Simulation summary

Calculations on AgCdHgAlTe4 (space group I-4) with MS2 (remark: doubtful: it includes the strain energy of another functional's geometry) yield a formation energy of -0.32 eV/atom.
With hybrid DFT (HSE06), we obtain for the (001) Ca<sub>2</sub>FeN<sub>2</sub> surface (space group C2/m) (16.9 Å slab) (remark: not the ground state) an ionization potential of 2.22 eV.
Calculations on NbVFe<sub>2</sub> (space group P4/mmm) with DFT (r2SCAN) (remark: doubtful) yield a lattice constant a of 2.964 Å and a lattice constant c of 6.225 Å.
With DFT (r2SCAN), we obtain for the (010) surface of Sc2FeSi2 (space group C2/m) (3.9 Å film) a work function of 3.82 eV.
Calculations on VCu<sub>8</sub> (space group I4/mmm) with DFT (PBEsol) (remark: not the ground state) yield a calculated band gap of 0.00 eV.
With DFT (PBEsol), we obtain for Ni on the Cu site in TaPtCu<sub>4</sub> (space group F-43m) (1/16 substitution) a density of states within about 0.4 eV of the Fermi level of 0.469 states/eV per atom.
Calculations on a neutral Si vacancy (site 5 of 11) in Ge<sub>4</sub>Si<sub>11</sub>C (space group Cm) (32-atom supercell) with DFT-LDA yield a density of states within about 0.4 eV of the Fermi level of 0.175 states/eV per atom.
Calculations on the (010) ZrTaC<sub>2</sub> surface (space group Pmmn) (4.6 Å slab) with DFT (r2SCAN) yield a work function of 3.00 eV.
With r²SCAN+rVV10, we obtain for CsKRb<sub>2</sub>Ca<sub>4</sub>As<sub>4</sub> (space group I4mm) a median energy of the optical transitions of 4.213 eV.
With DFT-LDA, we obtain for a neutral Zn-on-Ni antisite in ScNiZn3 (space group Pm-3m) (30-atom cell, from the pure elements) (remark: doubtful: it includes the strain energy of another functional's geometry) a formation energy of 0.03 eV.
With DFT (r2SCAN), we obtain for the (101) EuAgSeF surface (space group P4/nmm) (11.1 Å slab) a calculated band gap of 0.00 eV. Experiment gives bulk EuAgSeF (P4/nmm) a band gap of 2.11 eV (powder, diffuse reflectance spectroscopy).
Calculations on the (110) ScMnRh<sub>2</sub> surface (space group Fm-3m) (4.4 Å slab) with hybrid DFT (HSE06) yield a density of states within about 0.2 eV of the Fermi level of 0.402 states/eV per atom and a largest spin moment on one atom of 4.325 μB.
Calculations on Hg on the In site in a sheet of InSbO<sub>3</sub> (1/6 substitution) with DFT (PBEsol) yield a net spin moment of the cell of 0.925 μB and a largest spin moment on one atom of 0.076 μB.
Calculations on Cs<sub>2</sub>MgCdAs<sub>2</sub> (space group P-4m2) with DFT (PBEsol) yield a shear modulus (Hill average) of 15.42 GPa, a Young's modulus (Hill average) of 37.11 GPa, an elastic constant C11 of 57.71 GPa, an elastic constant C12 of 7.69 GPa, an elastic constant C13 of 11.78 GPa and an elastic constant C33 of 23.50 GPa.
Calculations on Mg<sub>2</sub>Sc<sub>2</sub>Ti (space group Fmmm) with DFT (PBEsol) yield a volume of 21.4 Å³/atom.
With hybrid DFT (HSE06), we obtain for neutral antisite Cu on the U sublattice in UCu<sub>5</sub> (space group F-43m) (24-atom supercell) a density of states within about 0.4 eV of the Fermi level of 0.352 states/eV per atom, a spin polarisation near the Fermi level of 10.24 % and a largest spin moment on one atom of 1.955 μB.